Simulation summary

- Cs2AuMnBr6 (space group I4/mmm), (100) surface, 7.7 Å film: HISS net magnetic moment 0.40 μB/atom
- Heusler-type Mn3Si: WC (remark: doubtful) net magnetic moment 0.27 μB/atom
- orthorhombic Mn2Fe2CoPd2Ni (space group Fmmm): GGA-PBEsol net magnetic moment 1.88 μB/atom
- (11-20) rhombohedral KGdS2 surface (space group R-3m), 8.1 Å thick: HSE06 net magnetic moment 1.75 μB/atom
- (11-20) trigonal Co2AgAl surface (space group P3m1), 4.0 Å thick: HSE06 net magnetic moment 1.03 μB/atom
- rhombohedral HNiOCl (space group R3m): r²SCAN net magnetic moment 0.50 μB/atom
- CeTeCl, slab cut parallel to the (001) plane, ~8 Å thick, outermost Te replaced by Se: PBEsol+SOC net magnetic moment 0.31 μB/atom
- tetragonal TiNbCo4Al2 (space group P4/mmm): OFR2 net magnetic moment 0.38 μB/atom
- cubic Pb2FeNbO6 (space group Fm-3m): MGGAC net magnetic moment 0.50 μB/atom
- cubic Co2FeSi (space group Pm-3m): LDA net magnetic moment 1.17 μB/atom; vs experiment: Co2FeSi (Fm-3m): saturation moment per atom 1.45 μB (polycrystal, 4.2 K, SQUID magnetometry)
- (1 0 0) tetragonal ScFe4As2 surface (space group P42/mnm), 6.9 Å thick: GGA-PBEsol net magnetic moment 0.84 μB/atom
- orthorhombic Cr2Pd2Ag3Au (space group Fmmm): LDA net magnetic moment 1.06 μB/atom
- (0 1 0) monoclinic SrAgCrTe3 surface (space group P21/m), 6.3 Å thick: GGA-PBEsol net magnetic moment 0.50 μB/atom
- (1 1 0) cubic MnRhNiGa surface (space group F-43m), 4.2 Å thick: r²SCAN+rVV10 net magnetic moment 1.18 μB/atom
- (1 0 0) monoclinic H2V2O5 surface (space group C2/m), 17.9 Å thick: GAM net magnetic moment 0.22 μB/atom
- triclinic V4O2H7F (space group P1): r²SCAN net magnetic moment 0.57 μB/atom
- HfFeGe (space group I4/mmm), (001) surface, 19.7 Å film: GGA-PBEsol net magnetic moment 0.32 μB/atom
- (1 0 0) tetragonal YFe4Si2 surface (space group P42/mnm), 3.5 Å thick: r²SCAN net magnetic moment 1.59 μB/atom
- Li3CeSb2 (space group P-3m1), (10-10) surface, 7.9 Å film: GGA-PBEsol net magnetic moment 0.17 μB/atom
- monoclinic CoAgCu (space group C2/m): HSEsol (remark: doubtful: the cells may be in different spin or electronic states, so their differences needn't come from the stated change) net magnetic moment 0.68 μB/atom
- corundum-type V2O3 (space group R-3c), (10-11) surface, 6.0 Å film: HSE06 net magnetic moment 0.80 μB/atom
- tetragonal Ca3CePd4 (space group P4/mmm): GGA-PBEsol net magnetic moment 0.07 μB/atom
- CuCo2As2O8 (space group P-1), (001) surface, 6.2 Å film: HSE06 net magnetic moment 0.54 μB/atom
- (0 1 0) orthorhombic Fe5PtPdNi3 surface (space group Amm2), 3.6 Å thick: GGA-PBEsol net magnetic moment 1.79 μB/atom